DFT results

When ThOSe (P4/nmm) is calculated with r2SCANh, the volume is 19.1 Å³/atom. In experiments on it, the volume is 19.10 Å³/atom (diffraction).

We ran RPBE on L12 LuPt₃ (#221) and found that its volume is 17.4 Å³/atom. Experiment gives LuPt3 (Pm-3m) a volume of 16.33 Å³/atom (diffraction).

We ran rVV10 on wurtzite cadmium sulfide (#186) and found that its volume is 26.1 Å³/atom. Experiment gives it a volume of 25.12 Å³/atom (diffraction).

We ran vdW-DF3-opt2 on wurtz-kesterite Li₂ZnSnSe₄ and found that its volume is 24.7 Å³/atom. As measured, it has a volume of 24.45 Å³/atom (296 K, diffraction).

We ran r2SCAN+U on rhombohedral cuprous chromite (CuCrO₂) (#166) and found that its volume is 10.9 Å³/atom. In the lab, it shows a volume of 10.91 Å³/atom (diffraction).

We ran r2SCAN0 on anti-La2O3-type Mg₃Sb₂ and found that its volume is 25.9 Å³/atom. Measurements on Mg3Sb2 (P-3m1) find a volume of 26.18 Å³/atom (diffraction).

When cubic thallium chloride (TlCl) (#221) is calculated with PBE+D3 (remark: D3 may have made this false), the volume is 30.1 Å³/atom. In the lab, it shows a volume of 29.68 Å³/atom (diffraction).

We ran r2SCAN0 on crednerite (CuMnO₂) and found that its volume is 11.4 Å³/atom. Measurements on it find a volume of 11.38 Å³/atom (diffraction).

We ran optB86b-vdW on ErBiW2O9 (Pnma) and found that its volume is 13.7 Å³/atom. Measurements on it find a volume of 13.79 Å³/atom (293 K, diffraction).

When orthorhombic iridium(III) sulfide (Ir₂S₃) (#60) is calculated with PET-MAD (a learned potential that was trained on r2SCAN), at its own relaxed structure and not DFT's, the volume is 15.9 Å³/atom.

When fluorite-type LaH2 (Fm-3m) is calculated with rVV10, the volume is 15.3 Å³/atom. Experiment gives it a volume of 15.00 Å³/atom (diffraction).

When orthorhombic YCu₂ (#74) is calculated with B3LYP, the volume is 19.2 Å³/atom. Experimentally, YCu2 (Imma) has a volume of 18.07 Å³/atom (diffraction).

We ran revPBE+D3 on monoclinic beryllium hexaaluminate (BeAl₆O₁₀) (#14) and found that its volume is 8.7 Å³/atom.

When defect chalcopyrite zinc gallium selenide (#82) is calculated with revPBE+D3, the volume is 23.2 Å³/atom.

When cubic Fe₂MnGa (#225) is calculated with revTPSS, the volume is 11.0 Å³/atom.

When MnNb2O6 (Pbcn) is calculated with r2SCAN+D4, the volume is 11.6 Å³/atom. In the lab, it shows a volume of 11.73 Å³/atom (diffraction).

When smithsonite (ZnCO3) (R-3c) is calculated with revTPSS, the volume is 9.5 Å³/atom. In the lab, it shows a volume of 9.39 Å³/atom (diffraction).

When monoclinic Na₇Co₂O₆ (#15) is calculated with r2SCAN+D3, the volume is 13.7 Å³/atom. In experiments on it, the volume is 14.47 Å³/atom (diffraction).

When calcium magnesium orthosilicate olivine (r2SCAN-optimized structure) is calculated with AFQMC (remark: in a supercell of 28 atoms, carried to the infinite crystal by the RPA), the volume is 12.2 Å³/atom. In the lab, it shows a volume of 12.24 Å³/atom (diffraction).

When RbPb2Cl5 (P21/c) is calculated with vdW-DF-cx, the volume is 27.6 Å³/atom.

When pyrite-type platinum diarsenide is calculated with vdW-DF3-opt2, the volume is 18.3 Å³/atom. In experiments on it, the volume is 17.70 Å³/atom (diffraction).

When monoclinic Ni₃Sn₄ (#12) is calculated with BEEF-vdW, the volume is 18.7 Å³/atom. In the lab, it shows a volume of 17.86 Å³/atom (diffraction).

We ran r2SCAN+D4 on monoclinic double perovskite strontium yttrium niobate and found that its volume is 14.0 Å³/atom. In experiments on Sr2YNbO6 (P21/c), the volume is 14.05 Å³/atom (293 K, diffraction).

When blue gold (AuIn₂) is calculated with RPBE, the volume is 26.0 Å³/atom. Experiment gives AuIn2 (Fm-3m) a volume of 22.91 Å³/atom (diffraction).